First-principles data

Formula & Symmetry & System & Theory & Calculated bandgap energy [eV] & measured \\
\hline
CuGaSe2 & P3m1, No. 156 & - & MS-PBEl & 0.0 & CuGaSe2 (chalcopyrite, I-42d): band gap = 1.64 eV (direct) \\
Hg3Te2Cl2 & I213 & - & HISS+SOC & 3.1 & band gap = 2.63 eV (295 K, absorption edge) \\
Sc4HfTiIr6 & C2/m, No. 12 & -1% (100) biaxial strain & DFT (r2SCAN) & 0.0 & - \\
Li2Ta2SeS3 & P3m1, No. 156 & uniaxial strain ε = -0.75% along [1-100] & hybrid DFT (HSE06) & 1.1 & - \\